First-principles data

SrAl12 (I4/mmm) / PBEsol / electronic DOS in a window of about ±0.4 eV centered on the Fermi energy 0.427 states/eV per atom
Pb8Cd2Te3SSe6 (Pm) / GAM (remark: doubtful) / electron effective mass 0.17 m₀
Sc3RhAu2 (P4/mmm), (101)-oriented surface, thickness t = 9.4 Å / HSE06 (remark: doubtful) / electronic DOS in a window of about ±0.2 eV centered on the Fermi energy 0.547 states/eV per atom
ZnTe (F-43m), Ti incorporated on the Zn sublattice, site fraction 1/16 / r²SCAN+rVV10 / calculated widest DOS gap near the Fermi level EF 0.964 eV / calculated HOMO-LUMO gap 0.964 eV; vs experiment: undoped ZnTe (F-43m): band gap 2.39 eV (2 K)
chalcopyrite AgInS2 / WC / second-order elastic constant C44 20.44 GPa / νH 0.399 / longitudinal sound velocity vl (polycrystalline) 4.144 km s⁻¹ / vt (polycrystal) 1.702 km s⁻¹ / ΘD (elastic) 198.3 K; vs experiment: Debye temperature 201 K (chalcopyrite)
CrIr5 (Cmmm), (010)-oriented surface, thickness t = 11.4 Å / MACE-MPA-0 (machine-learned potential) / γ_surf 2.63 J/m²
TaGeSb (P4/nmm), (100) surface, 5.6 Å film / r²SCAN+SOC (remark: doubtful: it includes the strain energy of another functional's geometry) / γ_surf 1.63 J/m²
Nb3WMo2 (Cmmm), neutral Nb on the Mo site, 24 atoms/cell / r2SCAN / electronic DOS in a window of about ±0.4 eV centered on the Fermi energy 0.737 states/eV per atom
Y3CuAl3Ge2 (P-62m), (10-10)-oriented surface, thickness t = 18.1 Å / PBEsol / WF 3.04 eV
β-B3Si, Tl incorporated on the Si sublattice (site 1 of 2), site fraction 1/16 / r²SCAN+D3(BJ) (remark: doubtful: the cell isn't fully relaxed) / substitution energy 2.85 eV
NbSe2Cl2 (P-1), Ti incorporated on the Nb sublattice, site fraction 1/6 / rVV10 / net magnetic moment of the simulation cell (spin only) 1 μB / highest spin magnetic moment among all atomic sites 0.421 μB
NbS2Br2 (C2/m), sheet, 3 layers / HSE06+D3 / ionization potential 6.21 eV
Co2Pd3Ni3 (Cm) / PBEsol / electronic DOS in a window of about ±0.4 eV centered on the Fermi energy 1.253 states/eV per atom / spin polarisation in the vicinity of the Fermi level -63.41 % / highest spin magnetic moment among all atomic sites 1.876 μB
BeZn4S5 (R3m) / PET-MAD-S 1.6 (machine-learned potential) / Voigt–Reuss–Hill shear modulus 37.77 GPa / E_VRH 97.62 GPa / second-order elastic constant C11 134.7 GPa / second-order elastic constant C12 52.84 GPa / second-order elastic constant C13 43.81 GPa / second-order elastic constant C33 155.4 GPa
NbWS3Se (P3m1) / BEEF-vdW / electronic DOS in a window of about ±0.4 eV centered on the Fermi energy 0.387 states/eV per atom
HfAgZn, (10-10) film, thickness ≈ 13 Å, indices referred to the ordered cell, Cd substituted for the outermost Ag / r2SCAN / WF 4.32 eV
Mg2GaAl2 (P2/m), (001)-oriented surface, thickness t = 20.7 Å / PBEsol / γ_surf 1.03 J/m²
Sr2ScRuO6 (R-3), N incorporated on the O sublattice, site fraction 1/18 / HISS (remark: not the ground state; doubtful: the cell isn't fully relaxed) / calculated widest DOS gap near the Fermi level EF 2.451 eV / calculated HOMO-LUMO gap 2.451 eV / net magnetic moment of the simulation cell (spin only) 6 μB / highest spin magnetic moment among all atomic sites 1.926 μB
NbMnPt14 (P4/mmm), neutral Pt vacancy (site 2 of 5), 32-atom cell / PBEsol+DMFT / largest persistent d-electron local moment in the paramagnet 3.923 μB / largest unscreened (instantaneous) d-shell local moment 4.033 μB
Mg4Pd5Sn6 (Cm), Ag incorporated on the Mg sublattice (site 3 of 4), site fraction 1/12 / PBEsol / electronic DOS in a window of about ±0.4 eV centered on the Fermi energy 0.396 states/eV per atom
Ta6VC7 (R-3m), W incorporated on the Ta sublattice (site 1 of 3), 16.7% W substitution / PBEsol / electronic DOS in a window of about ±0.4 eV centered on the Fermi energy 0.371 states/eV per atom
BaZn2AlGe (I4mm), (100) surface, 13.3 Å film / r2SCAN / γ_surf 0.81 J/m²
Mg6Si2N (Fm-3m), (111)-oriented surface, thickness t = 9.8 Å / BEEF-vdW / conduction band minimum below the vacuum level 3.84 eV
Sr6Rh2Ag (P-31m), (10-11)-oriented surface, thickness t = 9.5 Å / r²SCAN+SOC (remark: doubtful: it includes the strain energy of another functional's geometry) / γ_surf 0.48 J/m²
AlB2-type TiB2 (P6/mmm) / LDA / calculated electronic band gap 0.00 eV; vs experiment: band gap 0 eV (a metal, no gap)
FeCoNi3 (Cmcm), (001) surface, 6.9 Å film / PBEsol / magnetization M 1.30 μB/atom
ordered Ta0.5Nb0.5W (Fm-3m) / WC / calculated electronic band gap 0.00 eV
Ti3Fe5RuSiGe2 (Cm) / PBEsol / formation energy per atom -0.65 eV/atom
Al3N2P (Cm), neutral N vacancy (site 4 of 4), 36-atom cell / SOGGA / net magnetic moment of the simulation cell (spin only) 0.920 μB / highest spin magnetic moment among all atomic sites 0.054 μB
Ru4IrNiAl4 (P4mm) / LDA / electronic DOS in a window of about ±0.2 eV centered on the Fermi energy 0.820 states/eV per atom
PtAu5Sn6Sb6 (R3), close pair / HSE06 / electronic DOS in a window of about ±0.4 eV centered on the Fermi energy 0.416 states/eV per atom
CdCoC2O6 (R-3) / r2SCAN / highest spin magnetic moment among all atomic sites 2.668 μB